DFT results

Q: What does DFT-LDA give for V3Ag4 [P6/mmm]?
A: The formation energy is 0.25 eV atom⁻¹.

Q: What does r2SCAN meta-GGA give for Ca2 Ga4 Sr1 [Immm] (remark: doubtful: the k-mesh, or the interpolation on it, may be too coarse)?
A: The shortest Ga–neighbor distance in the first coordination shell is 2.510 Å.

Task: estimate the DFT-LDA result for Mo1 Nb2 Ta1 W2 [Cmmm].
Answer: electronic density of states near the Fermi level (within about 0.2 eV) 0.691 states/eV per atom

Task: estimate the GGA-PBEsol result for Ge1 Mn3 Nb2 [R-3m].
Answer: cell volume per atom 13.3 Å3/atom

Q: What does SevenNet-0 (machine-learned potential) give for BaCuAg [Amm2]?
A: The ω_max(Γ) of the simulation cell is 128.9 1/cm and the formation energy referenced to the P6/mmm phases of BaAg2 and BaCu2 is 29.77 meV per atom.

Q: What does rev-vdW-DF2 give for ZrS2 [R-3m] (+2% biaxial strain in the (0001) plane, other dimensions held)?
A: The ΔE vs. the undeformed cell is 8.658 meV per atom and the mean in-plane stress (negative in compression) is 2.935 GPa.

Task: estimate the PBEsol+D3 result for BaMgS2 [Cmcm].
Answer: cell volume per atom 25.2 Å3/atom

Q: What does HSE06 hybrid DFT give for NaLaSe2 [P-3m1]?
A: The computed E_gap is 2.91 eV.

Task: estimate the r2SCAN meta-GGA result for Mo3In [P4/mmm].
Answer: cell volume per atom 17.1 Å3/atom

Task: estimate the PET-MAD-S 1.6 (machine-learned potential) result for Al2 In3 P4 Sb1 [R3m].
Answer: elastic tensor component C44 27.60 GPa, Voigt-Reuss-Hill Poisson ratio ν_VRH 0.294, empirically estimated Vickers hardness 4.606 GPa, speed of sound (longitudinal, polycrystalline) 4.983 km/s, transverse elastic wave velocity in the polycrystal 2.690 km/s and θ_D from the mean sound velocity 304.2 K

Q: What does GGA-PBEsol give for Ba1 Cu2 [Cmmm]?
A: The electronic density of states near the Fermi level (within about 0.4 eV) is 0.445 states/eV per atom and the ω_max(Γ) of the simulation cell is 171.1 1/cm.

Task: estimate the LAK result for NiInGe [F-43m].
Answer: cell volume per atom 18.3 Å3/atom

Q: What does HSE12s give for Ag2 La2 O5 [C2/m] (under an applied pressure of 4 GPa)?
A: The computed E_gap is 0.00 eV.

Q: What does rVV10 give for S1 Se1 Ti1 [P3m1]?
A: The formation energy is -1.26 eV atom⁻¹.

Q: What does rev-vdW-DF2 give for 3R-molybdenum ditelluride (under an applied pressure of 3 GPa)?
A: The cell volume per atom is 24.1 Å3/atom.
In the lab, MoTe2 (P63/mmc) at ambient pressure shows a volume of 24.96 Å³/atom (diffraction).

Q: What does WC give for Au1 In1 Pd2 [P4/mmm] (remark: doubtful)?
A: The average Fermi velocity is 8.061 10⁵ m/s.

Task: estimate the r2SCAN meta-GGA result for C1 Hf4 Mg2 N1 [P-3m1].
Answer: bulk resistivity at room temperature 23.1 μΩ-cm

Task: estimate the r2SCAN meta-GGA result for Ta4NbBi [Amm2].
Answer: computed E_gap 0.00 eV

Q: What does SOGGA11 give for Ir1 Ni3 Ti2 [R-3m]?
A: The electronic density of states near the Fermi level (within about 0.2 eV) is 1.369 states/eV per atom.

Q: What does GGA-PBEsol give for Nb3TiRh2 [P4mm]?
A: The lowest zone-center optical phonon frequency (negative if imaginary) is 66.57 1/cm.

Task: estimate the GGA-PBEsol result for Al1 Ca1 Cl6 In1 [P312].
Answer: cell volume per atom 28.4 Å3/atom

Q: What does r2SCAN meta-GGA give for Co1 V3 [Pm-3n]?
A: The bulk resistivity at room temperature is 22.4 μΩ-cm.

Task: estimate the AFQMC result for Sn1 Sr2 [Fm-3m].
Answer: cohesive energy per atom 2.942 eV atom⁻¹

Q: What does r2SCAN meta-GGA give for Ga1 In1 N1 Sb1 [P4/nmm]?
A: The cell volume per atom is 20.2 Å3/atom.